ideal β-cristobalite GeO2 (Fd-3m) / DFT (PBEsol) / V/N 21.5 Å³ per atom; vs measured: GeO2 (P42/mnm): volume 9.21 Å³/atom (diffraction)
Sc2BiNiO6 (R3) / DFT (PBEsol) / V/N 11.6 Å³ per atom
SiGe (P3m1) / SCAN / V/N 21.3 Å³ per atom
V2NbKO8 (R-3) / PBE+U / V/N 17.3 Å³ per atom
Al3P2As (P3m1), under uniaxial strain of -1% in the [0001] direction / PBE+D3(BJ) / V/N 21.0 Å³ per atom
GeSb2Se4 (I-4m2), at p = 1 GPa / DFT (LDA) / V/N 24.6 Å³ per atom
Ni3CoSi8 (Pmmm), biaxially strained by -0.75% in the (001) plane / PET-OMat-S (machine-learned potential) / V/N 13.0 Å³ per atom
Al3GaB2N6 (P3m1), at p = 4 GPa / DFT (PBEsol) / V/N 9.0 Å³ per atom
Al2GaAs3 (P3m1), under uniaxial strain of +0.8% in the [1-100] direction / DFT (LDA) / V/N 22.5 Å³ per atom
ZrSiC2 (P3m1) / DFT (PBEsol) / V/N 13.2 Å³ per atom
MoTi3N2 (Imm2), under uniaxial strain of +1.5% in the [001] direction / DFT (r2SCAN) / V/N 12.6 Å³ per atom
VWS2Te2 (P3m1) / rVV10 / V/N 22.3 Å³ per atom
Sn2GeTe3 (P-3m1) / r2SCAN+SOC / V/N 30.4 Å³ per atom
Mn5Ni2Li5O12 (C2) / PBE+U / V/N 9.3 Å³ per atom
tau-Co21Ta2B6 / DFT (PBE) / V/N 9.9 Å³ per atom
NiK2As2 (Cmcm) / DFT (PBE) / V/N 27.0 Å³ per atom; vs measured: volume 26.32 Å³/atom (diffraction)
rock-salt SnSe (Fm-3m) / DFT (r2SCAN) / V/N 27.3 Å³ per atom; vs measured: volume 27.27 Å³/atom (diffraction)
InGaY2N4 (I-4m2) / PET-MAD-S 1.6 (machine-learned potential) / V/N 13.0 Å³ per atom
TaSiC2 (P-4m2) / PET-OMat-S (machine-learned potential) / V/N 12.4 Å³ per atom
cubic Na3SbSe4 (I-43m), +2.4% biaxial strain in the (001) plane / DFT (PBEsol) / V/N 27.1 Å³ per atom; vs measured: unstrained Na3SbSe4 (I-43m): volume 26.38 Å³/atom (diffraction)
WTaS8 (P422) / DFT (PBE) / V/N 18.8 Å³ per atom
2H-InAs / GFN1-xTB (tight binding) / V/N 28.1 Å³ per atom; vs measured: InAs (F-43m): volume 27.79 Å³/atom (diffraction)
L12 Cu3Pt / DFT (PBEsol) / V/N 12.3 Å³ per atom
NbTaAgLiO6 (R3) / MACE-MPA-0 (machine-learned potential) / V/N 12.0 Å³ per atom
AlSc2InO6 (R3), biaxially strained by +1.5% in the (0001) plane / PET-OMAD-S (machine-learned potential) / V/N 11.1 Å³ per atom
Hf5CN4 (R-3m), biaxially strained by -2.4% in the (0001) plane / PET-OMAD-S (machine-learned potential) / V/N 11.2 Å³ per atom
Bi4Pd3Eu3 (I-43d) / PBE+U / V/N 27.8 Å³ per atom
AgIrCo2 (P4/mmm) / PET-OMat-S (machine-learned potential) / V/N 13.7 Å³ per atom
CoY2SrO5 (Immm) / PET-OMat-S (machine-learned potential) / V/N 13.6 Å³ per atom
AuCl (P63mc) / PET-OMat-S (machine-learned potential) (remark: doubtful: it relaxed to a cell whose proportions differ from the given one's by over 8%) / V/N 24.8 Å³ per atom
TiZnO3 (Pna21), biaxially strained by +1.5% in the (001) plane / DFT (PBE) / V/N 10.6 Å³ per atom
Li3AlAs2Mo2O14 (P-1), under uniaxial strain of -1.2% in the [001] direction / SevenNet-0+D3(BJ) (machine-learned potential) / V/N 11.2 Å³ per atom; vs measured: unstrained Li3AlAs2Mo2O14 (P-1): volume 11.31 Å³/atom (298 K, diffraction)